Calculated properties

DFT-HSE06 run on BaThO3 (Imma) finished: atomic volume = 18 Å3/atom; vs observed: BaThO3 (Pm-3m): volume 17.98 Å³/atom (diffraction)
DFT-PBE run on I2Pb (Fm-3m) finished: atomic volume = 42 Å3/atom; vs observed: I2Pb (R-3m): volume 41.84 Å³/atom (diffraction)
DFT-r2SCAN run on tetragonal CaSi2 finished: atomic volume = 20 Å3/atom; vs observed: CaSi2 (P-3m1): volume 22.25 Å³/atom (diffraction)
DFT-r2SCAN run on BaLiMg (Cmcm) finished: atomic volume = 34 Å3/atom